Computed values

According to HSEsol, tetragonal AlInNbHf (space group P4mm) (remark: without LO-TO splitting) has a highest optical phonon frequency at Γ of 335 cm-1.
According to DFT (PBEsol), MgCd3Se2Te2 (space group Amm2) (remark: doubtful) has an orientationally averaged electronic relative permittivity ε_r,∞ of 7.570, a κ_l,avg (300 K) of 3.767 W m⁻¹ K⁻¹, an isotropic average of the lattice thermal conductivity tensor at 300 K in the absence of isotopic disorder of 3.828 W m⁻¹ K⁻¹ and a long-wavelength index of refraction (isotropic average) of 2.751.
According to DFT-LDA, orthorhombic Ni2V (space group Cmcm) (remark: doubtful: it includes the strain energy of another functional's geometry) has an E_form of -0.2 eV atom⁻¹.
According to MACE-MPA-0 (machine-learned potential), hexagonal AuAgNa2S2 (space group P-6m2) (remark: without LO-TO splitting) has a highest optical phonon frequency at Γ of 202 cm-1.
At the DFT-LDA level, rhombohedral Pb2SeTe (space group R-3m) shows a computed minimum direct band gap of 0.451 eV. When PbSe0.5Te0.5 (alloy, Fm-3m) is measured, the band gap is 0.3 eV (300 K, optical gap).
According to DFT (r2SCAN), monoclinic Au2Mg2Cs2SeS3 (space group Cm) has an atomic volume of 28 Å3/atom.
At the WC level, cubic ZnZr3 (space group Pm-3m) shows a lowest optical-branch frequency at the BZ center (negative for an imaginary mode) of 166.6 cm-1.
According to PET-MAD-S 1.6 (machine-learned potential), orthorhombic NbTa2Si (space group Ama2) has an E_form of -0.3 eV atom⁻¹.
At the r2SCAN+D3(BJ) level, γ-TaNO (-4.5% uniaxial strain along [001]) shows a total (electronic + ionic) dielectric constant of 39.
According to hybrid DFT (HSE06), monoclinic Cu2IrCo3Ba2 (space group Pm) (remark: doubtful) has an E_form of 0.0 eV atom⁻¹.
According to DFT (PBEsol), hexagonal Pt2Mg (space group P-62m) has an E_form of -0.6 eV atom⁻¹.
According to DFT-LDA, GaSb (space group Fm-3m) has an E_form of 0.0 eV atom⁻¹. Experimentally, GaSb (F-43m) has a formation enthalpy of -41.9 kJ/mol.
According to MS0, triclinic Cs2Sb2OTe3 (space group P1) has a directional harmonic mean hole mass ⟨1/m_h*⟩⁻¹ of 1.101 m0.
At the evGW0@PBEsol level, rhombohedral hafnium disulphide (HfS2) (space group R-3m) (at 1.5 GPa) shows a computed minimum direct band gap of 3.088 eV.
According to optB88-vdW, cubic AlCo2Cr (space group Fm-3m) (+1% biaxial strain in the (001) plane) has a magnetic moment of 0.7 μB per atom. In experiments on unstrained AlCo2Cr (Fm-3m), the saturation moment per atom is 0.388 μB (at 4.2 or 5 K).
According to SevenNet-l3i5 (machine-learned potential), YMoSi (space group P4/nmm) has a second-order elastic constant C44 of 49.54 GPa, a Poisson's ratio from the Hill-averaged bulk and shear moduli of 0.306, a longitudinal wave speed c_L in a polycrystal of 4.792 km/s, a polycrystalline transverse sound velocity of 2.535 km/s and a Debye temperature Θ_D from the average sound velocity of 310.4 K.